First-principles data

According to DFT-LDA, Mg2CdHg2Te5 in I-4m2 ((110) biaxial strain, ε = +1.5%) has a hole eff. mass (directional harmonic avg.) of 0.131 m_0, an E(ε) − E(0) of 1.704 meV atom⁻¹ and a direction-averaged in-plane stress σip (positive for tension) of 0.559 GPa.
According to DFT (PBE), ZrTiNbN3 in P3m1 (remark: doubtful: it includes the strain energy of another functional's geometry) has an E_f of -1.54 eV per atom.
According to optB86b-vdW, Ge11Si in Cm ((010) biaxial strain, ε = -0.5%) (remark: doubtful: the gap is so narrow that the bands may be crossed or inverted) has a computed band-gap energy of 0.10 eV.
At the DFT (PBEsol) level, vanadium dioxide in I4/mmm shows a cell length a of 9.802 angstrom, a c of 5.777 angstrom, a volumetric mass density of 1.985 g/cm³, an average nearest-neighbor distance of 1.761 angstrom, a distance from vanadium to the closest atom in its first coordination shell of 1.760 angstrom and a first-shell V bond distance (max.) of 1.764 angstrom. In experiments on VO2 (P21/c), the density is 4.65 g/cm³ (specific gravity).
At the DFT (r2SCAN) level, Ti2NbN3 in Immm (+1.5% biaxial strain in the (001) plane) shows a cell length a of 3.074 angstrom, a b-axis length of 4.368 angstrom, a c of 9.060 angstrom, a volumetric mass density of 6.297 g/cm³, an average nearest-neighbor distance of 2.133 angstrom and a distance from niobium to the closest atom in its first coordination shell of 2.184 angstrom.
At the DFT (PBEsol) level, Cs2LiGaCl6 in Fm-3m (at 4 GPa) shows a computed lowest direct bandgap of 2.623 eV.
At the DFT (r2SCAN) level, CuAu-type InGaAs2 ((001) biaxial strain, ε = +0.8%) shows an E(ε) − E(0) of 1.002 meV atom⁻¹ and a direction-averaged in-plane stress σip (positive for tension) of 0.763 GPa.
At the DFT (PBEsol) level, PrBi2O4Br in P4/mmm shows an E_f of -2.00 eV per atom.
At the PET-MAD-S 1.6 (machine-learned potential) level, Al2AsSb in P-4m2 (+2% uniaxial strain along [110]) (remark: without LO-TO splitting) shows a highest Γ-point phonon frequency of 354 cm^-1.
At the PET-OMat-S (machine-learned potential) level, Fe3CoPt8 in P2/m (remark: not the ground state; without LO-TO splitting) shows a highest Γ-point phonon frequency of 218 cm^-1.
At the MACE-MPA-0 (machine-learned potential) level, LaGaO3 in I4/mcm shows a V/N of 12.1 A^3/atom. In experiments on LaGaO3 (Pnma), the volume is 11.74 Å³/atom (diffraction).
According to DFT (PBEsol), Mg2CdZnSe4 in P4/mmm ((110) biaxial strain, ε = -2.25%) has an E(ε) − E(0) of 8.907 meV atom⁻¹ and a direction-averaged in-plane stress σip (positive for tension) of -3.226 GPa.
At the DFT (PBE) level, B2 ScRu in Pm-3m (at 8 GPa) shows an electronic density of states near the Fermi level (within about 0.2 eV) of 0.856 states/eV per atom and a Fermi velocity averaged over the Fermi surface of 5.485 10⁵ m/s.
At the DFT (PBEsol) level, LiAgFeTe2 in C2/m (remark: not the ground state) shows a computed band-gap energy of 0.00 eV.
At the GFN1-xTB (tight binding) level, brookite titania in Pbca shows a V/N of 9.6 A^3/atom. Measurements on TiO2 (Pbca) find a volume of 10.72 Å³/atom (diffraction).
According to HSE06@PBE, rutile GeO2 in P42/mnm (-1% biaxial strain in the (001) plane) has a computed lowest direct bandgap of 3.536 eV. Measurements on unstrained GeO2 (rutile, P42/mnm) find a band gap of 4.68 eV.